Calculated properties

When Cu2MgGeTe4 in I-42m is calculated with HSE06 with spin-orbit coupling where it matters, averaged at 300 K, over all directions, the direction-averaged hole mass from HSE06 is 0.46 m₀.
We ran r²SCAN on Al1 Fe1 O6 Sr2 in No. 225 and found that its saturation magnetization is 0.00 T.
When As2 Co1 O6 in No. 162 is calculated with r²SCAN, the E_f is -1.31 eV per atom.
We ran r²SCAN+rVV10 on ZrNbB2 in Amm2 and found that its E_f is -0.80 eV per atom.
When calcium metagermanate in No. 15 is calculated with r²SCAN, the magnetic moment per atom is 0.00 μB/atom.
When a dilute V impurity in Hf3 Si2 in No. 127 is calculated with r²SCAN, the solution energy of V is -0.15 eV, the E_sol(V) at the solubility limit is 0.49 eV, the lattice volume change per dissolved vanadium atom is -6.8 Å³ and the V–vacancy binding energy is 0.22 eV.
When Ag2HgSiTe3Se in Cm is calculated with r²SCAN+rVV10, the E_f is -0.14 eV per atom.
When antimony nitride in No. 36 is calculated with r²SCAN+rVV10, the E_f is 0.31 eV per atom.
We ran r²SCAN on a (310)-oriented surface of Ir1 Ta1 Ti4 in No. 12 and found that its WF is 4.37 eV.
When sodium zinc orthosilicate in No. 7 is calculated with r²SCAN, the average electron effective mass is 0.44 m₀.
We ran r²SCAN+rVV10 on a (0001)-oriented surface of Ge3 Te4 in No. 166 and found that its WF is 4.92 eV.
We ran r²SCAN on the (0001) surface of K5CuSb2 in R-3m and found that its γ_surf is 0.26 J/m2.
When a (100)-oriented surface of silicon disulfide in No. 14 (slab: large) is calculated with the study of adsorption in HSE06+D4 (starting from r²SCAN+rVV10's structures), the adsorption energy E_ads of CO calculated using HSE06 with the D4 dispersion correction is -0.10 eV.
We ran G0W0@r²SCAN (with r²SCAN's spin-orbit coupling added) on In2 Se2 Sr1 Te2 in No. 66 and found that its computed G0W0+SOC direct band gap is 2.88 eV and its computed Eg,dir − Eg (G0W0+SOC) is 0.42 eV.
When Cr1 Ni3 Sb4 in No. 164 is calculated with r²SCAN, the density is 8.19 g/cc, the energy above the convex hull of competing phases is 21 meV per atom, the crystal binding energy relative to isolated atoms is 3.66 eV per atom and the N(EF) is 0.45 per eV per atom.
When TiSn2O4 in P42/mbc is calculated with evGW0 from r²SCAN, the minimum direct band gap (evGW0) is 2.76 eV. When TiSn2O4 (P42/mbc) is measured, the optical gap is 1.5 eV (roughly, the onset of the photovoltage, at an unstated temperature, by surface photovoltage spectroscopy, on a powder).